compound & space group & case & method & remark & result & experimental value \\
\hline
hexagonal CaAs & P$\bar{6}$2m & -0.5% uniaxial strain along [0001] & PBEsol & - & volume 25.5 Å³/atom & unstrained CaAs (P-62m): volume 26.39 Å³/atom (diffraction) \\
monoclinic C$_{6}$Cl$_{4}$O$_{2}$ & P2$_{1}$/c & +4.5% biaxial strain in the (001) plane & SCAN0 & - & theoretical smallest direct gap 3.536 eV & - \\
B2 PuS & - & - & HSEsol & - & largest spin moment on one atom 5.663 μB & - \\
monoclinic VMo$_{2}$Mn$_{6}$Si$_{3}$ & C2/m & - & PBEsol & - & density of states within about 0.4 eV of the Fermi level 0.740 states/eV per atom & - \\
tetragonal U$_{3}$Si$_{2}$Ge$_{2}$ & I4/mmm & - & HSE06 & - & theoretical band gap 0.00 eV & - \\
triclinic C$_{24}$H$_{16}$F$_{4}$I$_{2}$N$_{2}$ & P$\bar{1}$ & +2.4% uniaxial strain along [010] & PET-OMat-S+D3(BJ) (machine-learned potential) & doubtful: it relaxed to a cell whose proportions differ from the given one's by over 8% & volume 11.5 Å³/atom & unstrained C24H16F4I2N2 (P-1): volume 11.66 Å³/atom (173 K, diffraction) \\
tetragonal HfNb$_{2}$WO$_{10}$ & P4 & at 10 GPa & r2SCAN & doubtful & hole mass (harmonic mean over directions) 0.579 m_e & - \\
monoclinic CrIr$_{2}$Te$_{4}$ & C2/m & - & PET-OMat-S (machine-learned potential) & - & formation energy -0.18 eV/atom & - \\